DFT results

r2SCAN+rVV10 predicts that Re substituting for Pb in PbO (space group P4/nmm) (1 in 16) (remark: doubtful: it includes the strain energy of another functional's geometry) has a substitution energy E_sub of 2.81 eV.
HSEsol gives In4 Mg4 Sn1(001) (space group I4/mmm) (4.4 Å thick layer) an electronic DOS in a window of about ±0.2 eV centered on the Fermi energy of 0.443 states/eV per atom.
GGA-PBEsol gives a neutral Ru monovacancy (V_{Ru}) in La2 Ru1 Zn3 (space group R3̄m) (simulation box of 24 atoms) an electronic DOS in a window of about ±0.4 eV centered on the Fermi energy of 0.768 states/eV per atom.
r2SCAN+SOC predicts that YScSi3Ge3 (space group C2/m) has an electronic DOS in a window of about ±0.4 eV centered on the Fermi energy of 0.334 states/eV per atom.
r²SCAN predicts that Ir1 Mg4 Rh1 Sn2 (space group P6̄m2) has an a of 4.535 angstrom and a unit-cell parameter c of 8.616 angstrom.
HSE gives Be2 Mg1 Se3(010) (space group Cc) (11.5 Å thick layer) a conduction band minimum below the vacuum level of 2.67 eV.
GGA-PBEsol gives As1 Bi1 Pd6 (space group C2/m) an electronic DOS in a window of about ±0.4 eV centered on the Fermi energy of 0.627 states/eV per atom.
r2SCAN+rVV10 gives Co1 Cu1 (space group R3̄m) (remark: doubtful: it includes the strain energy of another functional's geometry) a ΔE_f of 0.03 eV per atom.
r²SCAN predicts that A15 V₃Au (space group Pm3̄n) (remark: doubtful: the cells may be in different spin or electronic states, so their differences needn't come from the stated change) has an electronic DOS in a window of about ±0.4 eV centered on the Fermi energy of 1.314 states/eV per atom.
r²SCAN gives Au12 Cr1 Mo2 (space group I4/m) a net spin moment of 0.58 Bohr magnetons per atom.
HSEsol gives h-BN a calculated minimum direct band gap of 5.869 eV. In the lab, BN (hexagonal (layered), P63/mmc) shows a smallest direct gap of 6.42 eV (film, 300 K, photocurrent excitation spectroscopy).
PET-OMat-S (machine-learned potential) gives Au1 Ga1 Zr1(112̄0) (space group P6₃mc) (4.4 Å thick layer) a surface energy of 1.34 J/m^2.
vdW-DF-cx predicts that the (001) surface of TaPt2 (space group Immm) (12.7 Å film) has a work function Φ of 4.96 eV.
DFT-LDA predicts that a (001) film of Ir2Ni (about 12 Å thick ({110} on the underlying cubic axes), with Cu for the outermost Ir) has a work function Φ of 4.74 eV.
r2SCAN+D3(BJ) gives Bi replacing Se (Bi_{Se}) (site 2 of 5) in Hf4 S3 Se5 (space group Pm) (substituted fraction x = 1/10) a calculated energy gap between occupied and unoccupied states of 0.000 eV.
r2SCAN+SOC predicts that a neutral Pd vacancy (site 3 of 3) in Sr2Pd4P3Sb (space group P-4m2) (30-atom cell, from the pure elements) (remark: doubtful: it includes the strain energy of another functional's geometry) has a defect formation energy of 0.77 eV.
HSEsol gives Ir substituting for Pt in Ca2PtSi (space group R3m) (1 in 7) an electronic DOS in a window of about ±0.4 eV centered on the Fermi energy of 0.521 states/eV per atom.
BEEF-vdW predicts that Co2 Ga5 La1(100) (space group Immm) (4.0 Å thick layer) (remark: doubtful: it includes the strain energy of another functional's geometry) has a surface energy of 1.17 J/m^2.
r2SCAN+D3(BJ) predicts that Ga1 Hg1 I1 Te1 (space group P3m1) has an a of 4.135 angstrom, a unit-cell parameter c of 8.994 angstrom, a mass density of 6.542 g/cm³, an average distance from each atom to its closest neighbor of 2.664 angstrom and a mean Ga–neighbor distance (4 nearest neighbors) of 2.632 angstrom.
r²SCAN gives the (11-20) surface of Cr4ZnC2P (space group P-6m2) (5.7 Å film) (remark: doubtful) a work function Φ of 4.54 eV.
MN15-L predicts that Au replacing Ti (Au_{Ti}) in L12 TiPt₃ (space group Pm3̄m) (substituted fraction x = 1/8) (remark: doubtful) has an electronic DOS in a window of about ±0.4 eV centered on the Fermi energy of 0.395 states/eV per atom.
PBEsol+D3(BJ) predicts that neutral Al on the Bi site in AlBiO4 (space group Cmmm, no. 65) (24-site supercell) (remark: doubtful: the moment doesn't fit the electron count, so bands are partly filled on this k-mesh) has a cell spin magnetic moment of 1.788 μ_B and a largest on-site spin moment of 0.605 μ_B.
r2SCAN+D3(BJ)-ATM predicts that Au2 Sn2 Sr3(001) (space group C2/m) (7.6 Å thick layer) has a surface energy of 0.82 J/m^2.
r2SCAN+D3(BJ)-ATM predicts that wolframite-type MgMoO₄ has a ΔE_f of -2.50 eV per atom. As measured, MgMoO4 (C2/m) has a formation enthalpy of -329.9 kcal/mol (298 K).